We ran vdW-DF2 on Na2PbOTe in P4/mmm, #123 and found that its E_form is -1.17 eV per atom.
When SrCd2As2O8 in R-3, #148 is calculated with DFT-PBEsol (remark: doubtful), the direction-averaged hole mass mh (harmonic mean) is 3.615 m₀.
We ran DFT-PBEsol on TiNb2Ta2N5 in P3m1, #156 and found that its mean density of states in a window of roughly ±0.2 eV centred on EF is 0.290 states/eV per atom, its arithmetic mean of the Voigt and Reuss shear moduli is 220.4 GPa, its Hill-averaged Young's modulus is 541.5 GPa, its C11 is 611.1 GPa, its C12 is 206.0 GPa and its C13 is 137.5 GPa.
We ran HISS on Au2In7Sn in P1, #1 and found that its calculated energy band gap is 0.00 eV.
When SnPAsO6 in P312, #149 (fixed SnVAsO6 cell) is calculated with hybrid DFT (HSE06) (remark: doubtful), the calculated minimum direct band gap is 1.708 eV.
We ran MEAM (force field) on L11 PtCu (+1.5% (11-20) biaxial strain) and found that its min. optical phonon freq. at Γ (imag. as negative) is 90.04 1/cm.
When normal spinel magnesium orthotitanate is calculated with DFT (r2SCAN), the κl,avg (300 K) is 29.22 W/(m K) and the isotopically pure lattice thermal conductivity κ_pure at 300 K, averaged over x, y and z is 29.93 W/(m K).
We ran DFT (r2SCAN) on RaAlInTe4 in I222, #23 (-2.4% [100] uniaxial strain) and found that its min. optical phonon freq. at Γ (imag. as negative) is 22.84 1/cm.
We ran TM on Rb2PdF2Br2 in Pmm2, #25 and found that its E_form is -1.78 eV per atom.
We ran DFT-PBEsol on sinoite (disilicon dinitride oxide) (-1.5% [001] uniaxial strain) and found that its average volume per atom is 11.9 Å^3/atom. As measured, unstrained Si2N2O (Cmc21) has a volume of 11.82 Å³/atom (diffraction).
We ran hybrid DFT (HSE06) on FeCo5Te6 in R-3, #148 and found that its average volume per atom is 17.3 Å^3/atom.
We ran DFT (LDA) on Co2Ga2Ge in P-3m1 and found that its mean density of states in a window of roughly ±0.2 eV centred on EF is 0.622 states/eV per atom.